Computed values

Q: What does PBEsol give for Ga2Pb (space group P-3m1)?
A: The average volume per atom is 22.8 A^3/atom.

Q: What does r2SCAN give for HfZr2TiN4 (space group Pmm2)?
A: The average volume per atom is 11.4 A^3/atom.

Q: What does PBE give for Cu2PbO2 (space group C2/c) (-2.25% biaxial strain in the (001) plane, other dimensions held)?
A: The me* is 0.39 mₑ.

Q: What does PBEsol give for K2NaAlF6 (space group Fm-3m)?
A: The lowest optical-branch frequency at the BZ center (negative for an imaginary mode) is 39.62 cm-1, the orientationally averaged electronic relative permittivity εr,∞ is 2.024, the n∞ (orientational average) is 1.423 and the birefringence Δn (ne − no) is 0.000.
In the lab, K2NaAlF6 (Fm-3m) shows a refractive index of 1.376 (elpasolite, at 589 nm).

Task: estimate the PBEsol result for α-NiS (space group P6_3/mmc) (-2.4% biaxial strain in the (0001) plane) (remark: without LO-TO splitting).
Answer: highest Γ-point phonon frequency 298 cm-1
As measured, unstrained NiS (R3m) has a highest zone-centre phonon of 370 cm⁻¹ (Raman).

Task: estimate the PET-OMat-S (machine-learned potential) result for WTiSi2 (space group Imm2) (+0.5% uniaxial strain along [001]).
Answer: average volume per atom 14.8 A^3/atom

Q: What does PBE give for a freestanding sheet of PbO (on the lattice of SnO)?
A: The ionization energy is 4.85 eV.

Q: What does PBEsol give for BaSrZr2O6 (space group Amm2) (+1.12% shear strain between [100] and [010]) (remark: doubtful)?
A: The hole conductivity effective mass (directional harmonic mean) is 1.273 mₑ.

Task: estimate the LDA result for K4HgP2 (space group R-3m).
Answer: average volume per atom 33.0 A^3/atom
Experiment gives it a volume of 35.78 Å³/atom (diffraction).

Task: estimate the r2SCAN result for LaAlO3 (space group R3m).
Answer: calculated lowest direct bandgap 1.903 eV
In experiments on LaAlO3 (perovskite, R-3c), the band gap is 5.6 eV.

Task: estimate the r2SCAN result for Na3Sb (space group Pmm2).
Answer: lattice constant a 3.448 Å, b-axis lattice constant 5.409 Å, c 6.064 Å, density 2.801 g/cc, mean NN distance 3.256 Å and shortest Sb–neighbor distance in the first coordination shell 3.209 Å
Measurements on Na3Sb (hexagonal, P63/mmc) find a density of 2.67 g/cm³ (calculated density).

Task: estimate the MACE-MPA-0 (machine-learned potential) result for ZrNbN2 (space group P4/mmm) (+1.2% biaxial strain in the (001) plane).
Answer: E_strained − E_unstrained 5.753 meV per atom and mean in-plane stress (negative in compression) 6.375 GPa